Task: estimate the GGA-PBEsol result for cubic SrTiO3 [Pm-3m] (remark: doubtful).
Answer: lowest optical phonon at the zone centre (negative if imaginary) -69.81 cm⁻¹

Task: estimate the B3LYP result for orthorhombic BiF3.
Answer: computed band gap 6.97 eV

Q: What does PET-OMat-S (machine-learned potential) give for Ti2CN [P3m1] (uniaxial strain ∥ [0001]: +2.4%, transverse dimensions constant)?
A: The energy relative to the unstrained cell is 8.094 meV/atom and the uniaxial stress, positive in tension is 10.89 GPa.

As measured, Ag (Fm-3m) has a shear modulus of 28 GPa (approximate), a Young's modulus of 76 GPa (fcc, 293 K), a C11 of 120 GPa (fcc, single crystal, 298 K) and a C12 of 89.4 GPa (single crystal).
Task: estimate the GGA-PBE result for Ag [Fm-3m].
Answer: density of states within about 0.2 eV of the Fermi level 0.275 states/eV per atom, mean Fermi velocity 13.94 10⁵ m/s, shear modulus (Hill average) 25.92 GPa, Young's modulus (Hill average) 70.74 GPa, elastic constant C11 101.4 GPa and elastic constant C12 80.04 GPa

Task: estimate the GGA-PBE result for PdCoOS [R3m].
Answer: volume 13.2 Å³/atom

Q: What does GGA-PBEsol give for Cd [R-3m]?
A: The density of states within about 0.2 eV of the Fermi level is 0.336 states/eV per atom, the mean Fermi velocity is 14.30 10⁵ m/s, the elastic constant C11 is 57.24 GPa, the elastic constant C12 is 53.98 GPa, the elastic constant C13 is 53.37 GPa and the elastic constant C33 is 106.5 GPa.

Task: estimate the LDA result for ZnSiN2 [P-6m2].
Answer: density of states within about 0.2 eV of the Fermi level 0.274 states/eV per atom and mean Fermi velocity 5.085 10⁵ m/s

Q: What does r²SCAN give for Sr2HfTiO6 [Amm2]?
A: The volume is 13.1 Å³/atom.

Q: What does GGA-PBEsol give for InH2F [P4/mmm] (-1% isotropic strain within the (001) plane)?
A: The strain normal to the (001) plane is 0.085 %.

Task: estimate the GGA-PBEsol result for Li4LaNbN4 [P2/m].
Answer: mean distance from the La site to its 6 nearest neighbours 2.485 Å

Q: What does r²SCAN give for Al2NAs [Cm] (constrained to the Ga2NAs lattice)?
A: The mean distance to the nearest neighbour is 2.102 Å.

Q: What does GGA-PBEsol give for NiAg2Cu4 [I4mm]?
A: The volume is 12.7 Å³/atom.

Q: What does GGA-PBEsol give for NaMo3O9 [P6/mmm]?
A: The density of states within about 0.4 eV of the Fermi level is 0.149 states/eV per atom.

As measured, CuSbS2 (Pnma) has a volume of 20.69 Å³/atom (diffraction).
Task: estimate the r²SCAN result for CuSbS2 [R3m].
Answer: volume 21.9 Å³/atom

Q: What does GGA-PBEsol give for KNa2AgO2 [I4mm]?
A: The mean electron mass is 0.70 m_e.

Task: estimate the LDA result for Mg3Hf3Tl2 [Amm2].
Answer: lattice constant a 4.910 Å, lattice constant b 6.319 Å, lattice constant c 10.63 Å, density 10.24 g/cm³ and mean distance to the nearest neighbour 2.948 Å